{"formula": "Mg2CdZnSe4", "sg": "Cm", "xc": "HSE06", "calculated band gap [eV]": 2.60}
{"formula": "Sr2Hf3O8", "sg": "C2/m", "xc": "HISS+SOC", "calculated smallest direct gap [eV]": 6.974}
{"formula": "Ca1 Ra1 Se2", "sg": "R-3m", "xc": "SOGGA", "formation energy [eV per atom]": -1.87}
{"formula": "Pb3 Se1 Sn2 Te4", "sg": "R-3m", "xc": "PBEsol", "shear modulus (Hill average) [GPa]": 29.28, "Young's modulus (Hill average) [GPa]": 72.81, "elastic constant C11 [GPa]": 84.91, "elastic constant C12 [GPa]": 20.81, "elastic constant C13 [GPa]": 36.28}
{"formula": "Cd2ZnS3", "sg": "Cmc21", "xc": "vdW-DF2", "remark": "doubtful: it includes the strain energy of another functional's geometry", "formation energy [eV per atom]": -0.77}
{"formula": "Al2 As6 B1 Ga3", "sg": "P3m1", "xc": "PET-OMat-S (machine-learned potential)", "volume [Å³ per atom]": 22.1}
{"formula": "4H-SiC", "sg": "P63mc", "case": "+1.6% uniaxial strain along [11-20]", "experiment": "unstrained SiC (R3m): volume 10.33 Å³/atom (diffraction)", "xc": "GFN1-xTB (tight binding)", "volume [Å³ per atom]": 11.4}
{"formula": "MgSnP2", "sg": "I-42d", "case": "+3.6% uniaxial strain along [110]", "xc": "SevenNet-l3i5 (machine-learned potential)", "volume [Å³ per atom]": 25.8}